Simulation summary

DFT-PBEsol run on TiPtAuAg (space group I-4m2) finished: volume per atom = 15.7 Å^3/atom
r²SCAN+D3(BJ) run on Bi2 Sb2 Se1 Te5 (space group C2/m) finished: volume per atom = 33.0 Å^3/atom
PET-OMAD-S (machine-learned potential) run on P3 Pb1 Sb1 Sn2 Zn1 (space group P1), (100)-plane biaxial strain: -0.5% finished: volume per atom = 26.6 Å^3/atom
DFT (r2SCAN) run on F1 La1 O3 Te1 (space group P1̄) finished: volume per atom = 19.5 Å^3/atom
DFT-PBEsol run on rock-salt ZrN (space group Fm-3m), -2.4% biaxial strain in the (111) plane finished: volume per atom = 11.5 Å^3/atom; vs experiment: unstrained ZrN (Fm-3m): volume 11.99 Å³/atom (diffraction)
PET-OMat-S (machine-learned potential) run on Ga2 Rh3 V1 (space group P4/mmm) finished: volume per atom = 13.9 Å^3/atom
DFT (r2SCAN) run on Ga3BN2P2 (space group P-4m2) finished: volume per atom = 13.4 Å^3/atom
HSE03 run on Ag2 Cu1 In1 (space group P4/mmm) finished: volume per atom = 17.3 Å^3/atom
HSEsol+SOC run on Cd1 Ga1 Zr4 (space group I422), -2% uniaxial strain parallel to [110] finished: volume per atom = 20.7 Å^3/atom
hybrid DFT (HSE06) run on VMoSi2C4 (space group P3m1), at 4 GPa finished: volume per atom = 11.0 Å^3/atom
hybrid DFT (HSE06) run on Se3 Y2 (space group Fddd) finished: volume per atom = 29.1 Å^3/atom
PET-OMAD-S (machine-learned potential) run on Ag1 Mg1 Sr2 (space group Amm2) finished: volume per atom = 33.9 Å^3/atom
PET-OMat-S (machine-learned potential) run on Mg2 Se1 Te1 (space group I4̄2d), (100)-plane biaxial strain: -1.5% finished: volume per atom = 30.2 Å^3/atom
MACE-MPA-0 (machine-learned potential) run on C1 Hf1 N1 Nb1 (space group R3m) finished: volume per atom = 11.5 Å^3/atom
DFT (r2SCAN) run on Al4 As3 In2 P3 (space group P3m1) finished: volume per atom = 23.4 Å^3/atom
DFT-PBEsol run on Be2 Hg1 S4 Zn1 (space group Cm) finished: volume per atom = 17.9 Å^3/atom